{"formula": "BaGe6", "sg": "#63", "xc": "HSE06 hybrid DFT", "volume [Å³ per atom]": 24.0, "observed": "volume 22.73 Å³/atom (293 K, diffraction)"}